Simulation summary

HSE run on Cd3O2S [Cc] finished: cell volume per atom = 18.8 Å³ per atom
PET-OMat-S (machine-learned potential) run on Mg3Ga2Al [Ibam] finished: cell volume per atom = 20.3 Å³ per atom
GGA-PBEsol run on Heusler TaNi2Ga finished: cell volume per atom = 12.9 Å³ per atom; vs expt.: volume = 13.05 Å³/atom (diffraction)
r²SCAN run on Pt2Pd6AsP [Cm] finished: cell volume per atom = 15.6 Å³ per atom